With HSE06, we obtain for ferroelectric LN [#161] (-1% biaxial strain parallel to (0001)) a calculated minimum direct band gap of 5.120 eV. Measurements on unstrained LiNbO3 (R3c) find a smallest direct gap of 4.3 eV (single crystal, 298 K, direct transition). Calculations on Zr3Zn [#139] with r2SCAN yield a density of 6.847 g/cm^3, a mean nearest-neighbor separation of 3.024 angstrom, a lattice constant a of 4.276 angstrom, a unit cell dimension c of 8.995 angstrom and an average distance from the Zr site to its 12 nearest neighbors of 3.076 angstrom. With HSE06, we obtain for Rb4KH5 [R-3m] a calculated energy band gap of 4.0 eV. With HSE06, we obtain for Pd2AgAu [#10] a cell volume per atom of 16 Å³/atom. Calculations on TlHBr [#71] with WC (remark: without LO-TO splitting) yield an ω_max(Γ) of 4089 cm-1. With LDA, we obtain for ordered Al0.75In0.25Se [#221] (uniaxial strain ε = +0.8% along [110]) (remark: doubtful) a density of electronic states g(E) within roughly 0.2 eV on either side of the Fermi level of 0.497 states/eV per atom. With PET-OMat-S (machine-learned potential), we obtain for zirconium carbosulfide MAX phase (+1.5% biaxial strain parallel to (10-10)) a cell volume per atom of 16 Å³/atom. Experiment gives unstrained Zr2CS (P63/mmc) a volume of 15.12 Å³/atom (diffraction). With PBEsol, we obtain for diantimony pentoxide [#43] (-1% biaxial strain parallel to (001)) an E_strain of 0.814 meV per atom and an average in-plane normal stress (+ tensile, − compressive) of -0.897 GPa. With HSE06, we obtain for Ag2HgSiSe4 [I-42m] a cell volume per atom of 26 Å³/atom. Calculations on Ta2MoGa [#123] with HSE06 yield an E_f of -0.2 eV/atom. Calculations on BaSnTe2 [R-3m] with r2SCAN yield a CBM effective mass of 0.23 m₀. Calculations on TiNbWAl [#35] with r2SCAN yield a lattice constant a of 4.633 angstrom, a lattice parameter b of 4.634 angstrom, a unit cell dimension c of 6.134 angstrom, a density of 8.866 g/cm^3, a mean nearest-neighbor separation of 2.756 angstrom and a mean nearest-neighbour (NN) distance of niobium for a coordination number of 14 of 2.970 angstrom. Calculations on Ga2Al2PAs3 [#42] (-1.5% biaxial strain parallel to (001)) with HSE06 yield a calculated energy band gap of 1.9 eV. With PET-OMAD-S (machine-learned potential), we obtain for Lu10CuAu [#139] (uniaxial ε_[001] = +2.4%, ε⊥ = 0) a min. optical phonon freq. at Γ (imag. as negative) of 42.78 cm-1. Calculations on Ba2TlTaO6 [Fm-3m] (-1.6% uniaxial strain along [001]) with PBEsol yield a cell volume per atom of 15 Å³/atom. Calculations on nickel metaphosphate [#12] (in the unit cell of NiV2O6) with PBEsol yield a magnetic moment of 0.2 Bohr magnetons per atom. Calculations on Pt3Au6ZnHg2 [#35] (+2% biaxial strain parallel to (100)) with r2SCAN yield a density of electronic states g(E) within roughly 0.4 eV on either side of the Fermi level of 0.305 states/eV per atom, an E_strain of 3.716 meV per atom and an average in-plane normal stress (+ tensile, − compressive) of 1.708 GPa. With PBEsol, we obtain for NaLuPoTe [#160] (superlattice with 1/1 periodicity) an E_f of -1.1 eV/atom. With PBEsol, we obtain for Hg3Zn3S4Se2 [#156] (remark: doubtful: the gap is so narrow that the bands may be inverted) a hole effective mass (harmonic mean over directions) of 0.106 m₀. Calculations on Zr3Se2S [#155] with PET-OMAD-S (machine-learned potential) yield a VRH shear modulus G of 82.86 GPa, a modulus of elasticity (Hill average) of 204.3 GPa, a maximum zone-centre vibrational frequency of the computational cell of 298.2 cm-1, an excess enthalpy over a mechanical mixture of P-6m2 ZrS and P-6m2 ZrSe of 18.12 meV per atom, a νH of 0.233 and an aggregate compressional wave velocity VP of 5.890 km/s. Calculations on K3Na3Sb2AsH3 [#146] with HSE06 yield a calculated energy band gap of 1.5 eV. With vdW-DF-cx, we obtain for Ta2Ti3C2N3 [#187] a magnetic moment of 0.0 Bohr magnetons per atom. With MS2, we obtain for full-Heusler TaFe2Al (+2.4% biaxial strain parallel to (110)) a calculated minimum direct band gap of 0.713 eV. Calculations on In2O3 [C2/m] with PET-OMat-S (machine-learned potential) yield a cell volume per atom of 14 Å³/atom. In experiments on In2O3 (R-3c), the volume is 12.61 Å³/atom (diffraction).